At the PET-OMAD-S (machine-learned potential) level, Hf₃TiCN₃ (#99) (remark: without LO-TO splitting) shows a highest optical phonon frequency at Γ of 639 cm^-1.

According to WC, ordered Mg₀.₅Cd₀.₅I (#194) has a calculated direct band gap of 1.850 eV.

At the r²SCAN level, Be₄SO₃ (#38) (+2% biaxial strain in (001), no Poisson relaxation) (remark: without LO-TO splitting) shows a highest optical phonon frequency at Γ of 882 cm^-1.

At the N12 level, ordered In₀.₅Al₀.₅P₀.₅As₀.₅ (#160) ((0001) in-plane biaxial strain of +1%) shows a strain energy E_s of 2.197 meV atom⁻¹ and an average in-plane normal stress (+ tensile, − compressive) of 1.532 GPa.

According to GGA-PBEsol, ordered Sr₀.₅Ca₀.₅AlSiO₄F (#5) ((010) in-plane biaxial strain of -2.25%) has an atomic volume of 11 Å3/atom.

At the GGA-PBEsol level, CrSb₂ (chromium diantimonide) (#140) shows a density of electronic states g(E) within roughly 0.4 eV on either side of the Fermi level of 0.679 states/eV per atom, a spin polarization around the Fermi energy of 19.65 % and a maximum site-projected spin moment of 2.055 μ_B. Experiment gives CrSb2 (orthorhombic marcasite, Pnnm) an ordered moment of 1.9 μB (for Cr, neutron diffraction).

At the HSE level, PdAuAgGa (#119) shows a formation energy of -0.3 eV/atom.

According to GGA-PBEsol, Y₂Sc₂InN₅ (#160) has a calculated band gap E_g of 0.5 eV.

At the PET-OMat-S (machine-learned potential) level, BaSrCa₂Pt (#123) (remark: without LO-TO splitting) shows a highest optical phonon frequency at Γ of 184 cm^-1.

According to mBEEF, Mg2Cd3ZnO6 (C2) has an atomic volume of 17 Å3/atom.

At the GGA-PBEsol level, CuTi₂Sb₃ (#115) shows a density of electronic states g(E) within roughly 0.4 eV on either side of the Fermi level of 0.732 states/eV per atom.

According to PET-MAD-S 1.6 (machine-learned potential), InAl₂PAs₂ (#156) (uniaxial [0001] strain of -1%) has an orientation-averaged phonon thermal conductivity at 300 K of 21.91 W/mK, a κ_lat ⊥ c at 300 K of 25.99 W/mK, a c-axis lattice thermal conductivity at 300 K of 13.74 W/mK and a mean κ_lat of the monoisotopic crystal at T = 300 K of 21.93 W/mK.

According to AM05, SrPtO3 (Imma) (-2% biaxial strain in the (100) plane) (remark: doubtful: the gap is so narrow that the bands may be crossed or inverted) has a calculated band gap E_g of 0.1 eV.

According to r2SCAN+SOC, SnAgIn (#129) has a density of electronic states g(E) within roughly 0.2 eV on either side of the Fermi level of 0.326 states/eV per atom.

At the BEEF-vdW level, ordered Ta₀.₅Nb₀.₅Pt (#12) shows a density of electronic states g(E) within roughly 0.2 eV on either side of the Fermi level of 0.870 states/eV per atom.

According to GGA-PBEsol, ordered In₀.₇₅Ga₀.₂₅P₀.₅As₀.₅ (#38) has a formation energy of -0.2 eV/atom.